According to r2SCAN+rVV10, Si₃C₂S₂ (#115) has a bulk modulus of 65 GPa.

According to r2SCAN, Rb3Mg2Cl7 (I4/mmm) has an E_form of -2.2 eV atom⁻¹.

According to r2SCAN+rVV10, Li2BiTaO6 (R3) has an E_form of -2.2 eV atom⁻¹.

At the r2SCAN level, SrIr₄Al₂Si₂ (#129) shows a bulk modulus of 157 GPa.

At the r2SCAN+rVV10 level, KCr₂Te₄ (#166) shows a maximum local moment m_max of 3.18 μB, a magnetisation μ0M of 0.00 T, an abs((N_↑ − N_↓)/(N_↑ + N_↓)) at EF of 0.00 % and an energetic preference for ferromagnetism over the lowest-lying alternative ordering of -13 meV per magnetic atom.

At the HSE06 level, KGaAs₄ (#62) shows a calculated minimum direct band gap of 0.87 eV and a calculated band gap with SOC of 0.84 eV.

At the the study of adsorption in HSE06 (starting from r2SCAN's structures) level, the (100) facet of zircon-type hafnium silicate (slab: large) shows an E_ads of OH (HSE06) of 2.21 eV.

At the r2SCAN+rVV10 level, Sr4ScAlO6Cl2 (Pmma) shows an E_form of -3.3 eV atom⁻¹.

According to a learned potential (on structures that it relaxed and DFT didn't), pyrochlore La2Ti2O7 (Fd-3m) (ion: H, by: interstitial, directions: 1) has a ML-potential diffusion barrier for interstitial hydrogen along the most favourable path of 0.74 eV.

At the r2SCAN, from the Fermi surface level, HfCo₂Si₂ (#129) shows a direction-averaged plasma frequency of 3.70 eV.

According to r2SCAN, KLiTa₄Te₃ (#123) has a shear modulus of elasticity of 22 GPa and a Young's modulus E of 55 GPa.

At the r2SCAN+rVV10 level, silicon monoselenide (#36) shows a calculated energy gap of 0.6 eV.

According to r2SCAN, Sr5Rh16O32 (P2/m) (remark: the magnetic order is undecided) has a total magnetic moment per atom of 0.1 μB per atom.

According to r2SCAN, the (10-10) facet of Ni₂CuGe₃ (#193) has a γ_surf of 1.3 J m⁻².

At the r2SCAN level, the (210) facet of Sc₃Rh₅B₂ (#127) shows a γ_surf of 2.3 J m⁻².

At the r2SCAN level, the (40-1) facet of Ta₂FeOsAl₂ (#12) shows a γ_surf of 2.6 J m⁻².

According to band alignment in G0W0 (on r2SCAN's bands), the (11-2) facet of BiScO₄ (#2) (remark: about 1.2 eV less on a face of like energy) has a G₀W₀ ionization energy (IE) of the lowest-energy facet of 8.73 eV and an electron affinity χ at the G_0W_0 level of 6.44 eV.

At the r2SCAN level, the (20-21) facet of La₂CuAl₃ (#191) shows a γ_surf of 0.9 J m⁻².

At the r2SCAN+rVV10 level, iridium trifluoride (#167) shows a volume per atom of 12 Å3/atom. As measured, it has a volume of 12.13 Å³/atom (diffraction).

According to r2SCAN, Ba₄SiSb₄ (#137) has a volume per atom of 40 Å3/atom.

At the HSE06 level, Ge₂₉Se₂₇ (#8) shows a calculated energy gap of 0.0 eV.

At the HSE06 level, Ac₃AlSe₆ (#36) shows a calculated minimum direct band gap of 2.86 eV and a calculated band gap with SOC of 2.82 eV.

According to r2SCAN, BaCuGa (#12) has a density of 5.48 g/cm³, a formation energy ΔEcp relative to the most competing phases of 33 meV per atom, an energy of cohesion of 3.23 eV atom⁻¹ and a density of states at the Fermi energy of 0.66 per eV per atom.

At the r2SCAN level, Li2HgCl4 (Fd-3m) shows a calculated minimum direct band gap of 2.87 eV.

According to r2SCAN+U, Ba₈Cu₃(HAsO₄)(AsO₄)₆(SO₄) (#1) has a shear modulus of elasticity of 19 GPa and a Young's modulus E of 50 GPa.

According to r2SCAN+rVV10, CsTbMgTe₃ (#63) has a volume per atom of 37 Å3/atom.

At the r2SCAN+rVV10 level, Sn₃(SO₄)₂(SeO₄)₄ (#2) shows a volume per atom of 13 Å3/atom.

According to r2SCAN+rVV10, ordered GeSe₀.₇₅S₀.₂₅ (#2) has a shear modulus of elasticity of 21 GPa and a Young's modulus E of 51 GPa.

According to r2SCAN, Tb₂Pd₂Pb (#127) (remark: 4f moments left out) has a total magnetic moment per atom of 0.0 μB per atom.

At the r2SCAN+rVV10 level, K₃Ir₉In₃Sn₈ (#166) shows a density of 9.59 g/cm³, a formation energy ΔEcp relative to the most competing phases of 82 meV per atom, an energy of cohesion of 4.84 eV atom⁻¹ and a density of states at the Fermi energy of 0.63 per eV per atom.

According to r2SCAN+rVV10, Ta₄Nb₃Te₁₄ (#12) has an E_form of -0.5 eV atom⁻¹.

At the r2SCAN level, the (110) facet of Sc₂NiGa (#225) (remark: on (110), C next to Sc, H to Ni and Sc) shows a r2SCAN activation energy for CH₄ dissociation from the gas phase of 0.35 eV, a ΔE‡_diss(CH₄*, r²SCAN) of 0.51 eV and an energy of the CH₄ dissociation transition state with the r2SCAN functional of 0.35 eV.